Computed values

When RaPtCl6 (#166) is calculated with DFT (r2SCAN), the elastic constant C33 is 72.13 GPa, the elastic constant C44 is 15.29 GPa, the Poisson's ratio (Hill average) is 0.303, the longitudinal speed of sound in a polycrystal is 2.881 km/s, the transverse speed of sound in a polycrystal is 1.532 km/s and the elastic Debye temperature is 170.5 K.
When MnOs4Co2Pd (I4/mmm) is calculated with HSEsol (remark: doubtful: it relaxed to a cell whose proportions differ from the given one's by over 8%), the net moment is 1.03 μB/atom.
As measured, CaH2 (Pnma) has a volume of 11.98 Å³/atom (diffraction). We ran DFT-LDA on calcium hydride (#225) (initial structure: Pbcn) and found that its volume is 12.4 Å³/atom.
When LaCe2In2 (#44) (+0.8% uniaxial strain parallel to [100]) is calculated with DFT (PBEsol), the density of states within about 0.2 eV of the Fermi level is 2.486 states/eV per atom, the spin polarisation near the Fermi level is 60.66 %, the largest spin moment on one atom is 0.664 μB, the energy relative to the unstrained cell is 0.198 meV/atom and the uniaxial stress, positive in tension is 0.169 GPa.
When Zr2Ti2Si3 (#12) is calculated with PET-OMat-S (machine-learned potential) (remark: without LO-TO splitting), the top optical phonon is 373 cm-1.
In experiments on C32H34N2O2S2 (P-1), a = 5.055, b = 8.317, c = 16.473 Å (single crystal, 173 K, single-crystal X-ray diffraction, on the paper's own axes). When C32H34N2O2S2 (P-1) (at 3 GPa) is calculated with r2SCAN+D3(BJ), the lattice constant a is 4.670 Å, the lattice constant b is 7.866 Å, the lattice constant c is 15.25 Å, the density is 1.621 g/cm³, the mean distance to the nearest neighbour is 1.162 Å and the shortest distance from N to its first shell of neighbours is 1.377 Å.
We ran DFT (PBEsol) on CuBS2 (#4) (+0.75% uniaxial strain parallel to [001]) and found that its volume is 15.2 Å³/atom.
When Cs4Ge2Cl4IBr3 (#38) is calculated with rSCAN, the mean electron mass is 0.29 m_e.
When Fe5CoPd4 (#65) is calculated with DFT (r2SCAN), the density of states within about 0.2 eV of the Fermi level is 0.658 states/eV per atom, the spin polarisation near the Fermi level is -63.26 % and the largest spin moment on one atom is 3.163 μB.
When In7GaP5Sb3 (R3m) (+1.5% biaxial strain in the (0001) plane) is calculated with hybrid DFT (HSE06), the energy relative to the unstrained cell is 4.838 meV/atom and the mean in-plane stress, positive in tension is 1.785 GPa.
When LaCo12 (#139) is calculated with PET-OMat-S (machine-learned potential), the bulk modulus is 141 GPa.
When unstrained SiC (cubic, F-43m) is measured, the smallest direct gap is 6.0 eV (300 K). We ran DD-RSH-CAM on 6H-SiC (P63mc) (+3.6% shear strain between [11-20] and [1-100]) and found that its calculated smallest direct gap is 4.267 eV.